compound & symmetry & case & measured & theory & remark & result \\
\hline
Ga2Te5 & Cmc21 & sheet, 1 layer & - & r²SCAN+D3(BJ) & doubtful & hole conductivity effective mass (directional harmonic mean) 0.475 mₑ \\
Ba$_{2}$VO$_{4}$ & I4/mmm & - & - & PBEsol+U+SOC & - & maximum local spin moment 0.989 Bohr magnetons; highest atom-resolved orbital moment m$_{L}$ in absolute value 0.028 Bohr magnetons \\
Pb$_{3}$CdS$_{4}$ & Pm$\bar{3}$m & - & - & BLYP & - & ΔE$_{f}$ -0.61 eV per atom \\
Sr2Pd4InGa & C2/c & - & - & DFT-r2SCAN & - & average DOS within approximately ±0.4 eV of the Fermi level 0.349 states/eV per atom; formation energy referenced to the Pmmn phases of SrPd$_{2}$In and SrPd$_{2}$Ga 2.093 meV atom⁻¹ \\
(101) Sr$_{2}$La$_{4}$Sn$_{3}$O$_{2}$ surface & I4/mmm & 4.8 Å thin film & - & vdW-DF-C09 & - & CBM depth below vacuum 1.59 eV \\
magnesia & - & Ge$_{\mathrm{Mg}}$ center, on 1 of 27 sublattice sites & - & DFT-PBEsol & - & ΔE$_{sub}$ 5.04 eV \\
W$_{3}$MoS$_{8}$ & Pm & - & Mo0.25W0.75S2 (alloy, P63/mmc): optical gap = 1.9 eV (1 layer, reflectance contrast at room temperature) & HSE06+D3(BJ) & - & calculated band gap E$_{g}$ 1.51 eV \\
VCr3 & P4/mmm & neutral Cr vacancy (next to 8 Cr), 32-atom cell & - & DFT (LDA) & - & average DOS within approximately ±0.4 eV of the Fermi level 0.818 states/eV per atom \\